Simulation summary

| compound | space group | case | method | remark | formation energy [eV per atom] | expt. |
|---|---|---|---|---|---|---|
| Ag2PbPAs | No. 99 | - | LDA | - | 0.28 | - |
| HfWMo2N4 | No. 10 | - | PET-OMat-S (machine-learned potential) | - | -0.67 | - |
| FeCoNi2 | Fm-3m | - | GGA-PBEsol | - | 0.14 | - |
| Nd4NiAs | No. 124 | - | GGA-PBE | - | -0.47 | - |
| ordered Zr0.4Ti0.6N | No. 12 | - | rVV10 | doubtful: it includes the strain energy of another functional's geometry | -1.75 | - |
| Y3Sc2InP6 | P3m1 | - | r2SCAN+SOC | doubtful: it includes the strain energy of another functional's geometry | -1.48 | - |
| Ca2ZrTiO6 | No. 123 | - | MACE-MPA-0 (machine-learned potential) | - | -3.20 | - |
| GeSi11 | No. 156 | - | r2SCAN+SOC | - | 0.00 | - |
| Zr3Nb3C4 | P3m1 | - | MACE-MPA-0 (machine-learned potential) | - | -0.53 | - |
| Cs2CuAlCl6 | No. 225 | - | GGA-PBE | - | -1.49 | - |
| Hf3Ta2Se8Te2 | No. 156 | - | PBE+D3(BJ) | - | -0.98 | - |
| Sr2ZnOsO6 | No. 123 | - | GGA-PBE | - | -1.82 | - |
| Sc3Al2BN6 | No. 8 | - | optB88-vdW | doubtful: it includes the strain energy of another functional's geometry | -1.53 | - |
| Sn2ZrTiO6 | No. 225 | - | GGA-PBE | - | -2.23 | - |
| HfZrTa2Si4 | No. 25 | - | GGA-PBEsol | - | -0.45 | - |
| LiCu3 | No. 139 | - | GGA-PBEsol | - | -0.01 | - |
| Al4P2AsSb | No. 25 | - | PET-OMAD-S (machine-learned potential) | - | -0.39 | - |
| Hf2Zr2NbN5 | No. 166 | - | GGA-PBE | doubtful: it includes the strain energy of another functional's geometry | -1.61 | - |
| AlNO4 | No. 152 | - | PW91 | doubtful: it includes the strain energy of another functional's geometry | -0.96 | - |
| LaNdH6 | R-3m | - | LDA | - | -0.72 | - |
| KLiTa2O6 | No. 146 | - | GGA-PBE | doubtful: it includes the strain energy of another functional's geometry | -2.61 | - |
| Hf2TaC3 | No. 12 | C2/m site ordering, fraction of unlike pairs = 50% | r²SCAN | - | -1.07 | - |
| CuSe | P4/nmm | - | PET-MAD-S 1.6 (machine-learned potential) | doubtful: it includes the strain energy of another functional's geometry | -0.13 | CuSe (P63/mmc): formation enthalpy = -39.6 kJ/mol (at 298 K, by calorimetry) |
| La3ReO8 | Cmcm | - | MACE-MPA-0+D3(BJ) (machine-learned potential) | - | -3.08 | - |
| CdSe2O5 | No. 15 | - | SevenNet-l3i5 (machine-learned potential) | - | -0.89 | CdSe2O5 (phase not stated): formation enthalpy = -828 kJ/mol (298.15 K) |
| cubic perovskite ScLaO3 | Pm-3m | - | MACE-MPA-0 (machine-learned potential) | - | -3.49 | - |
| SrTmMnO4 | No. 60 | - | PBE+U | - | -2.98 | - |
| WVS3Se | No. 156 | - | PBE+D3(BJ) | - | -0.88 | - |
| Rb2PbCl6 | No. 225 | - | PBEsol+D3(BJ) | - | -1.50 | formation enthalpy = -1293 kJ/mol (single crystal, 298 K) |
| WNbS4 | P-6m2 | - | MACE-MPA-0 (machine-learned potential) | doubtful: it includes the strain energy of another functional's geometry | -0.89 | - |
| Sc4GaN5 | R-3m | - | GGA-PBE | doubtful: it includes the strain energy of another functional's geometry | -1.56 | - |
| WAsSe4 | No. 88 | - | GGA-PBEsol | - | 0.05 | - |